DFT results

YAlGeO5 [Pbam] by r²SCAN -> calculated minimum direct band gap 4.83 eV
Ba2InO3Cl [P4/nmm] by HSE06 -> calculated minimum direct band gap 4.19 eV
Zn2TiO4 [C2/m] by HSE06 -> calculated minimum direct band gap 4.05 eV [experimental value: Zn2TiO4 (cubic inverse spinel, Fd-3m): optical gap 3.56 eV (direct Tauc plot, phase assigned within multiphase powder, diffuse reflectance Tauc plot)]
PbB4O7 [Pmn21] by HSE06 -> calculated minimum direct band gap 6.36 eV, calculated band-gap energy (incl. SOC) 5.08 eV
BaMg2Sb2 [P-3m1] by HSE06 -> calculated minimum direct band gap 2.14 eV
PbZrO4 [P2/c] by HSE06 -> calculated minimum direct band gap 3.48 eV
Ca2In2O5 [Pnma] by HSE06 -> calculated minimum direct band gap 2.71 eV, calculated band-gap energy (incl. SOC) 2.71 eV, mass per unit volume 5.06 g/cm3, energy relative to competing phases 55 meV per atom
Li3Cr2VO6 [C2/m] by r2SCAN+U -> calculated minimum direct band gap 1.48 eV
KNa2P [Pmmn] by HSEsol -> calculated minimum direct band gap 0.89 eV, mass per unit volume 1.76 g/cm3, energy relative to competing phases 24 meV per atom
Dy2TeSe2 [Immm] by HSE06 (remark: 4f levels left out) -> calculated minimum direct band gap 2.59 eV
TmFeO3 [Pnma] by HSE06 (remark: 4f levels left out) -> calculated minimum direct band gap 3.65 eV
Bi12TiO20 [I23] by HSE06 -> calculated minimum direct band gap 3.95 eV
TiV2O4 [Fd-3m] by HSE06 -> calculated minimum direct band gap 2.03 eV
Zn5In2S8 [P2] by HSE06 -> calculated minimum direct band gap 2.67 eV, calculated band-gap energy (incl. SOC) 2.66 eV [experimental value: Zn5In2S8 (P3m1): band gap 2.88 eV (powder, diffuse reflectance)]
KCuSc2Se4 [Cmcm] by HSE06 -> calculated minimum direct band gap 1.75 eV, mass per unit volume 4.56 g/cm3, energy relative to competing phases 28 meV per atom
CsCuHfSe3 [Cmcm] by HSE06 -> calculated minimum direct band gap 1.17 eV [experimental value: band gap 1.2 eV (powder, diffuse reflectance)]
Li2CdTiO4 [Pmn21] by HSE06 -> calculated minimum direct band gap 5.11 eV, calculated band-gap energy (incl. SOC) 4.77 eV, mass per unit volume 4.09 g/cm3, energy relative to competing phases 15 meV per atom
KTlBr4 [Pnna] by HSE06+D3 -> calculated minimum direct band gap 2.93 eV, mass per unit volume 4.53 g/cm3, energy relative to competing phases -38 meV per atom
YGaN2 [Pmc21] by HSE06 -> calculated minimum direct band gap 2.39 eV, calculated band-gap energy (incl. SOC) 2.32 eV
HgBe2Te3 [Cc] by HSE06 -> calculated minimum direct band gap 2.29 eV, mass per unit volume 6.42 g/cm3, energy relative to competing phases 35 meV per atom
double perovskite LiLa2SbO6 by HSE06 -> calculated minimum direct band gap 6.34 eV, calculated band-gap energy (incl. SOC) 6.07 eV, mass per unit volume 6.47 g/cm3, energy relative to competing phases -4 meV per atom
AgCd2AlS4 [I-42m] by HSE06 -> calculated minimum direct band gap 2.51 eV
Mg2GaSbO6 [R3] by HSE06 -> calculated minimum direct band gap 4.71 eV, calculated band-gap energy (incl. SOC) 4.55 eV, mass per unit volume 5.40 g/cm3, energy relative to competing phases 30 meV per atom
LiLaNdSbO6 [P-1] by HSE06 (remark: 4f levels left out) -> calculated minimum direct band gap 6.22 eV
pseudobrookite Sc2TiO5 by HSE06 -> calculated minimum direct band gap 5.03 eV
ZnPtO3 [R3c] by r2SCAN+rVV10 -> calculated minimum direct band gap 1.28 eV
1T-GeS2 [P-3m1] by HSE06+D3 -> calculated minimum direct band gap 2.11 eV, calculated band-gap energy (incl. SOC) 1.47 eV, mass per unit volume 4.04 g/cm3, energy relative to competing phases 93 meV per atom [experimental value: GeS2 (amorphous): optical gap 3.07 eV (298 K, Tauc gap); GeS2 (orthorhombic, Fdd2): density 2.94 g/cm³ (287 K)]
InTa7O19 [P-6c2] by HSE06 -> calculated minimum direct band gap 3.70 eV
SrCu2O3 [Cmmm] by r²SCAN -> calculated minimum direct band gap 1.34 eV
Te4O9 [R-3] by HSE06 -> calculated minimum direct band gap 3.80 eV
Ba2VO4 [P21/c] by HSE06 -> calculated minimum direct band gap 2.61 eV
Sc4SeS5 [C2/m] by HSE06 -> calculated minimum direct band gap 0.91 eV